Computed values

Task: estimate the DFT (r2SCAN) result for W5In6O24 [P2].
Answer: volume 12.3 Å³ per atom

Task: estimate the DFT (r2SCAN) result for Ga2Os [Fddd].
Answer: volume 14.1 Å³ per atom

Q: What does DFT (r2SCAN) give for Li3GaB2O6 [I-42d]?
A: The volume is 8.3 Å³ per atom.
When Li3GaB2O6 (P-1) is measured, the volume is 9.46 Å³/atom (diffraction).

Q: What does DFT (r2SCAN) give for RuZr2 [I4/mcm]?
A: The volume is 20.2 Å³ per atom.

Q: What does r2SCAN+rVV10 give for NiSO4 [Cmcm]?
A: The volume is 10.4 Å³ per atom.
Experiment gives it a volume of 10.68 Å³/atom (diffraction).

Q: What does r2SCAN+rVV10 give for BaRaBr4 [P21/m]?
A: The volume is 34.8 Å³ per atom.

Q: What does DFT (PBE) give for Sc2Y2La2O9 [C2/m]?
A: The volume is 14.1 Å³ per atom.

Q: What does DFT (r2SCAN) give for AuPS4 [C2/c]?
A: The volume is 28.4 Å³ per atom.
When AuPS4 (P-1) is measured, the volume is 26.50 Å³/atom (diffraction).